Simulation summary

As measured, Ta (Im-3m) has a plasma energy of 7.2 eV (295 K, Drude fit). According to DFT (PBE), alpha-elemental tantalum has a near-Fermi-level density of states (DOS, window half-width ≈ 0.2 eV) of 1.348 states/eV per atom, an average Fermi velocity of 5.879 10⁵ m/s, an orientationally averaged unscreened plasma frequency of 8.730 eV and an orientationally averaged ρλ figure of merit of 4.284 10⁻¹⁶ Ω m². Experimentally, PtFe3 (Pm-3m) has an ordered moment of 2.7 μB (for Fe). According to DFT (PBE), L12 PtFe₃ has a near-Fermi-level density of states (DOS, window half-width ≈ 0.2 eV) of 1.076 states/eV per atom, an average Fermi velocity of 2.929 10⁵ m/s, a spin polarization near EF of -63.69 % and a max. atomic spin moment ms of 2.693 μB. According to DFT-LDA, InGa2PBi2 [I-4m2] (-3% biaxial strain in the (001) plane) (remark: doubtful: the average over energy may be far from the value at the Fermi level itself, and can even change the other way) has a near-Fermi-level density of states (DOS, window half-width ≈ 0.2 eV) of 0.190 states/eV per atom. At the WC level, BiPt₆Sb [I4mm, No. 107] (remark: doubtful) shows a near-Fermi-level density of states (DOS, window half-width ≈ 0.2 eV) of 0.262 states/eV per atom. At the revPBE level, CdMnO2 [R-3m] (+2.25% biaxial strain in the (0001) plane, other dimensions held) (remark: not the ground state; doubtful) shows a near-Fermi-level density of states (DOS, window half-width ≈ 0.2 eV) of 0.141 states/eV per atom and a spin polarization near EF of 85.23 %. According to DFT (PBEsol), a 2D form of MoTaS₂Se₂ (+1% biaxial strain in its plane) has a near-Fermi-level density of states (DOS, window half-width ≈ 0.2 eV) of 0.394 states/eV per atom, a strain energy per atom of 2.572 meV per atom and a mean in-plane 2D stress (positive = tensile) of 1.401 N/m. At the DFT (PBE) level, Ga₃In₃Lu₂ [Pmm2, No. 25] (remark: doubtful) shows a near-Fermi-level density of states (DOS, window half-width ≈ 0.2 eV) of 0.384 states/eV per atom. According to DFT (PBEsol), AlAgCaLi [F4̄3m, No. 216] (at 10 GPa) has a near-Fermi-level density of states (DOS, window half-width ≈ 0.2 eV) of 0.523 states/eV per atom and an average Fermi velocity of 4.646 10⁵ m/s. According to SCAN, Nb3V3C4 [P4mm] (at 2.5 GPa) has a near-Fermi-level density of states (DOS, window half-width ≈ 0.2 eV) of 0.585 states/eV per atom, a spin polarization near EF of -12.61 % and a max. atomic spin moment ms of 0.848 μB. At the r2SCAN+rVV10 level, RhRu₅ [C2/m, No. 12] (+0.8% biaxial strain in the (001) plane) shows a near-Fermi-level density of states (DOS, window half-width ≈ 0.2 eV) of 1.039 states/eV per atom. According to vdW-DF, Pt₂Ir₂GeSi₃ [Pm, No. 6] (+1% uniaxial strain along [100]) has a near-Fermi-level density of states (DOS, window half-width ≈ 0.2 eV) of 0.157 states/eV per atom. According to DFT (PBEsol), CuNi [Cmmm, No. 65] (remark: doubtful) has a near-Fermi-level density of states (DOS, window half-width ≈ 0.2 eV) of 0.863 states/eV per atom. According to DFT (PBEsol), BaNi2PbSi [I4mm] has a near-Fermi-level density of states (DOS, window half-width ≈ 0.2 eV) of 0.664 states/eV per atom. According to DFT (PBE), BiSrNO₂ [I4/mcm, No. 140] (at 7.5 GPa) (remark: doubtful) has a near-Fermi-level density of states (DOS, window half-width ≈ 0.2 eV) of 0.305 states/eV per atom. According to DFT (PBEsol), C15 Mo₂Hf (+1% uniaxial strain along [110]) has a near-Fermi-level density of states (DOS, window half-width ≈ 0.2 eV) of 0.520 states/eV per atom, a strain energy per atom of 1.064 meV per atom and a σ_uniaxial (tensile > 0) of 2.000 GPa. According to r2SCAN meta-GGA, TaZrN₂ [R3̄m, No. 166] (at 6 GPa) has a near-Fermi-level density of states (DOS, window half-width ≈ 0.2 eV) of 0.330 states/eV per atom and an average Fermi velocity of 9.914 10⁵ m/s.